(11-20)-oriented potassium bismuth disulfide surface in R-3m, no. 166, 10.4 Å thin film
functional: GGA-PBE
calculated energy band gap: 1.2 eV
expt.: bulk KBiS2 (R-3m): band gap 1.55 eV (powder, diffuse reflectance)

ZrPtP2F2 in Pm, sheet, 1 layer
functional: rev-vdW-DF2
cleaving energy: 0.3 J/m2

PtWTe4 in P21/m, no. 11
functional: PBE+D3(BJ)
heat of formation: -0.1 eV atom⁻¹

(010)-oriented ordered Ge0.25Si0.75 surface in Imm2, no. 44, H-terminated 12.8 Å slab
functional: GGA-PBEsol
surface formation energy with respect to the bulk and H2 molecules: 0.229 J/m2

ordered Ga0.5Al0.5As0.5Sb0.5 in R3m, no. 160, neutral Al vacancy (V_Al), 28-atom simulation cell, with respect to the elemental phases
functional: MACE-MPA-0 (machine-learned potential)
formation energy: 2.0 eV

trigonal tellurium, substitutional Bi (Bi_Te), 3.7% Bi-doped, under +1.6% (0001) epitaxial strain
functional: DFT-LDA
remark: doubtful: it relaxed to a cell whose proportions differ from the given one's by over 8%
calculated gap between the highest occupied and lowest unoccupied levels: 0.000 eV

ordered In4Se0.5S2.5 in P2/m, no. 10
functional: r²SCAN+D4
heat of formation: -0.6 eV atom⁻¹

ZnSc2SiO6 in P21/c, no. 14, neutral Si-on-Zn antisite defect (Si_Zn), 40-atom simulation cell, with respect to the elemental phases
functional: MACE-MPA-0 (machine-learned potential)
formation energy: 0.3 eV

Mn3MgTe4 in P-4m2, no. 115, neutral Mn vacancy (V_Mn) (site 1 of 2), 32 atoms per supercell
functional: GGA-PBEsol
total spin magnetic moment of the cell: 2.998 Bohr magnetons
maximum local spin moment: 4.065 Bohr magnetons

ordered Hf0.5Zr0.25Ti0.25N in Pmmm, no. 47, O substituting for N (O_N) (next to 4 Hf and 2 Ti), 1/16 substitution
functional: GGA-PBEsol
a-axis length: 3.141 angstrom
unit-cell parameter b: 4.469 angstrom
length of lattice vector c: 6.277 angstrom
mean distance between the dopant and its 6 nearest neighbours: 2.311 angstrom
change in cell volume per atom: 0.146 %

BN, neutral N vacancy in a sheet, 32-atom cell
functional: MS2
valence band maximum below the vacuum level: 3.1 eV

Ru2GaP in P21
functional: GGA-PBEsol
a-axis length: 4.715 angstrom
unit-cell parameter b: 4.766 angstrom
length of lattice vector c: 4.804 angstrom
crystal density: 9.343 g/cm³
mean NN distance: 2.340 angstrom
interaxial angle β in the conventional cell: 94.37 degrees